At the PBE+D3(BJ) level, ordered WS1.25Se0.75 (P3m1) (-0.5% equibiaxial strain in (0001)) shows a hole mass (harmonic mean over directions) of 0.860 m_e, an energy relative to the unstrained cell of 0.989 meV/atom and a mean in-plane stress, positive in tension of -1.474 GPa.

At the DFT (PBEsol) level, SnAgCa2 (Amm2) (ε_[001] = -2.4%, uniaxial) shows a density of states within about 0.2 eV of the Fermi level of 0.572 states/eV per atom and a uniaxial stress, positive in tension of -0.909 GPa.

At the r2SCAN meta-GGA level, a 2D sheet of TiSnHf2S8 shows an ionization energy of 6.60 eV.

At the PW91 level, GaCo3Mn3Ge (P4mm) (ε_[001] = +2%, uniaxial) shows a theoretical band gap of 0.00 eV.

At the DFT-LDA level, a 2D sheet of HfSTe (biaxial in-plane strain ε = -1%) shows a density of states within about 0.2 eV of the Fermi level of 0.299 states/eV per atom, an energy relative to the unstrained cell of 1.687 meV/atom and a mean in-plane stress, positive in tension of -0.611 N/m.

At the DFT (PBE) level, ordered Ga0.5Al0.5N (P4/mmm) (ε_[001] = -1%, uniaxial) shows a theoretical smallest direct gap of 1.965 eV.

According to DFT (PBE), Nb2TiCN2 (I4mm) has a volume of 10.6 Å³/atom.

At the DFT (PBE) level, Hf4Co4Si7 (I4/mmm) (-1% equibiaxial strain in (001)) shows a strain normal to the (001) plane of 0.507 %.

In experiments on BiVO4 (Pbcn) at ambient pressure, the volume is 13.44 Å³/atom (diffraction). According to rev-vdW-DF2, BVO (P-4m2) (under 5 GPa pressure) (remark: doubtful) has a volume of 11.5 Å³/atom.

According to DFT (PBEsol), ordered Ta0.5Nb0.5P (P-6m2) (remark: without LO-TO splitting) has a top optical phonon of 396 cm-1.

According to PBE+D3(BJ), In5GaSbBi5 (Pmm2) (ε_[010] = +2%, uniaxial) has a density of states within about 0.4 eV of the Fermi level of 0.379 states/eV per atom, an energy relative to the unstrained cell of 1.580 meV/atom and a uniaxial stress, positive in tension of 0.917 GPa.

According to r2SCAN meta-GGA, ordered Hf0.5Zr0.5SiO4 (Immm) has an energy of formation of -3.17 eV/atom.